PET-OMat-S (machine-learned potential) run on cubic LaAlO3 (Pm-3m), +2% uniaxial strain along [001] finished: energy relative to the unstrained cell = 3.315 meV/atom, uniaxial stress, positive in tension = 4.747 GPa
PBEsol run on Y2FeCo3B4 (C222), +2.4% uniaxial strain along [001] finished: lattice constant a = 5.001 Å, lattice constant b = 9.119 Å, lattice constant c = 5.137 Å, density = 6.432 g/cm³, mean distance to the nearest neighbour = 2.157 Å, shortest distance from B to its first shell of neighbours = 1.973 Å
r2SCAN run on CdKSb (P4/nmm), uniaxial strain ε = +1.5% along [110] finished: mean transverse strain = -0.416 %
HSE06@PBE run on AlBNP (P-6m2), biaxially strained by +1% in the (0001) plane finished: calculated smallest direct gap = 0.812 eV
MACE-MPA-0 (machine-learned potential) run on Zn3CdMg2O6 (P3m1) finished: formation energy = -1.83 eV/atom
rVV10 run on WMo3O12 (Pm), +1.5% uniaxial strain along [100] finished: longest distance from Mo to its first shell of neighbours = 2.226 Å, mean transverse strain = -0.457 %
PBE+D3(BJ) run on Cu3SbS4 (R3m), at 1.5 GPa finished: density of states within about 0.2 eV of the Fermi level = 0.630 states/eV per atom
optB86b-vdW run on calcite-type VBO3, ferromagnetically ordered (remark: doubtful: it includes the strain energy of another functional's geometry) finished: formation energy = -2.51 eV/atom
SCAN run on ordered SrTi0.5Hf0.5O3 (P4/mmm) (remark: doubtful: it includes the strain energy of another functional's geometry) finished: formation energy = -3.63 eV/atom
PBE run on BiMnSbS4, isolated sheet (remark: doubtful) finished: ionization energy = 5.41 eV
PBE run on AlScO3 (R3c) (remark: without LO-TO splitting) finished: highest zone-center phonon frequency = 680 cm-1
PBEsol run on CrNb2Hf2N5 (I4/mmm), biaxially strained by -1.2% in the (001) plane finished: density of states within about 0.2 eV of the Fermi level = 0.414 states/eV per atom, spin polarisation near the Fermi level = 15.88 %, largest spin moment on one atom = 2.446 μB, energy relative to the unstrained cell = 6.138 meV/atom, mean in-plane stress, positive in tension = -7.804 GPa
PBE+D3(BJ) run on ordered Ga0.5Al0.5As (P3m1), -2.4% (0001) biaxial strain, out-of-plane dimension fixed finished: lowest optical phonon at the zone centre (negative if imaginary) = 55.71 cm⁻¹
LDA run on CrAgP2Se6, isolated sheet, in-plane uniaxial ε = +2.4%, ⊥ shortest lattice translation finished: ionization energy = 5.46 eV
MACE-MPA-0 (machine-learned potential) run on ordered HfSn0.5Si0.5O4 (Imm2) finished: volume = 11.5 Å³/atom
PBEsol run on HgMg5STe2Se3 (Cm), +2.4% (100) biaxial strain, out-of-plane dimension fixed finished: mean electron effective mass = 0.15 m_e
LAK run on CrNbN2 (P-6m2) finished: density of states within about 0.2 eV of the Fermi level = 0.501 states/eV per atom, mean Fermi velocity = 1.839 10⁵ m/s, spin polarisation near the Fermi level = 84.87 %, largest spin moment on one atom = 1.099 μB
GW (G₀W₀@PBE) run on ordered Sc0.5Al0.5N (P3m1) finished: calculated smallest direct gap = 4.477 eV
r2SCAN run on ordered Ba0.5Ca0.5TiO3 (Pmm2), uniaxial strain ε = +1.5% along [010] finished: longest distance from O to its first shell of neighbours = 2.047 Å, mean transverse strain = -0.581 %
AM05 run on Pd2IrCo2Si5 (P4mm), P = 3 GPa finished: density of states within about 0.2 eV of the Fermi level = 0.575 states/eV per atom
PET-OMAD-S (machine-learned potential) run on AuZnGe2 (Pmn21) (remark: doubtful: it relaxed to a cell whose proportions differ from the given one's by over 8%) finished: volume = 17.8 Å³/atom
revPBE+D3(BJ) run on hexagonal close-packed Ag, biaxially strained by -2% in the (0001) plane finished: density of states within about 0.2 eV of the Fermi level = 0.280 states/eV per atom, mean Fermi velocity = 13.48 10⁵ m/s, mean in-plane stress, positive in tension = -4.893 GPa
PBEsol run on C40 VSi2, uniaxial strain ε = -1.6% along [11-20] finished: volume = 12.4 Å³/atom; vs experimental value: unstrained VSi2 (P6422): volume 12.82 Å³/atom (diffraction)
SevenNet-l3i5 (machine-learned potential) run on HgCaMg2Se4 (R3m) finished: lowest optical phonon at the zone centre (negative if imaginary) = 13.25 cm⁻¹